DFT results

r²SCAN predicts that Hf1 O8 Zr3 (P4̄m2, tetragonal) has a mean atomic volume of 11.2 Å³ per atom.

SevenNet-l3i5 (machine-learned potential) gives Ni1 Si2 Ti1 (P4/mmm, tetragonal) a mean atomic volume of 12.9 Å³ per atom.

Stillinger-Weber (force field) predicts that Cd1 S3 Se1 Zn3 (Cm, monoclinic) ((001) biaxial strain, ε = +0.8%) has a mean atomic volume of 22.0 Å³ per atom.

r²SCAN predicts that CuPt-ordered GaAlAs2 (R3m) (+1.5% uniaxial strain along [0001]) has a mean atomic volume of 23.0 Å³ per atom.

MACE-MPA-0 (machine-learned potential) predicts that Al1 Ga2 In1 O6 (Cm, monoclinic) has a mean atomic volume of 11.6 Å³ per atom.

r²SCAN+D3(BJ) predicts that hexagonal close-packed lanthanum ([112̄0] axis strained uniaxially by +2.4%) has a mean atomic volume of 37.1 Å³ per atom. In experiments on unstrained La (Fm-3m), the volume is 37.13 Å³/atom (diffraction).

PET-OMat-S (machine-learned potential) predicts that Fe1 Ni2 O6 Sb1 (R3, rhombohedral) ((0001) biaxial strain, ε = -1%) has a mean atomic volume of 10.8 Å³ per atom.

GGA-PBEsol gives C1 Cr1 N2 Ti2 (P3̄m1, trigonal) ((112̄0) biaxial strain, ε = -1.5%) a mean atomic volume of 9.0 Å³ per atom.